Simulation summary

Measurements on ScRh3B (Pm-3m) find a volume of 13.56 Å³/atom (diffraction). At the r²SCAN level, ScRh3B (Cm, No. 8) (NSP calculation) shows an average volume per atom of 14 Å3/atom.
In experiments on C4O2S4 (P21/c), the volume is 17.27 Å³/atom (293 K, diffraction). According to r2SCAN+D4, C4O2S4 (P21/c, No. 14) has an average volume per atom of 18 Å3/atom.
At the r2SCAN+U level, Cu3CrF12 (R-3c, No. 167) shows an average volume per atom of 11 Å3/atom.
In experiments on AuPS4 (P-1), the volume is 26.50 Å³/atom (diffraction). At the r²SCAN level, AuPS4 (Ibam, No. 72) shows an average volume per atom of 29 Å3/atom.
At the r2SCAN+U level, SrFeO4 (Pnma) shows an average volume per atom of 14 Å3/atom.
At the PBE level, CrHfTaO6 (Fdd2, No. 43) shows an average volume per atom of 13 Å3/atom.
According to r2SCAN+rVV10, In2TiBr6 (Fm-3m, No. 225) has an average volume per atom of 30 Å3/atom.
At the r²SCAN level, NaBaW2O6 (P4/mmm) shows an average volume per atom of 12 Å3/atom.